Calculated properties

1. VSiC2 (R3m): r²SCAN+SOC cell volume per atom 10.9 Å³/atom
2. SrSiO3 (Pm-3m), -1.6% uniaxial strain along [110]: rigid-ion Morse (force field) cell volume per atom 10.4 Å³/atom; vs observed: unstrained SrSiO3 (C2/c): volume 14.92 Å³/atom (293 K, diffraction)